Simulation summary

Q: What does MACE-MPA-0+D3(BJ) (machine-learned potential) give for Mo3WS5Se3 [P3m1] (-0.8% biaxial strain in the (0001) plane)?
A: The strain-induced change in total energy is 2.214 meV atom⁻¹ and the mean in-plane stress σ∥ (positive = tensile) is -2.417 GPa.

Q: What does DFT-PBEsol give for NaCrSe2 [R-3m] (-0.75% uniaxial strain along [1-100])?
A: The lattice parameter c is 20.26 Å, the D_calc is 4.813 g/cc, the average nearest-neighbor distance is 2.629 Å, the shortest Cr–X distance (X in the first shell) is 2.522 Å, the maximum distance from Cr to its first-shell neighbors is 2.529 Å and the average transverse strain is 0.216 %.
In the lab, unstrained NaCrSe2 (R-3m) shows a = 3.732, c = 20.237 Å (4 K, diffraction).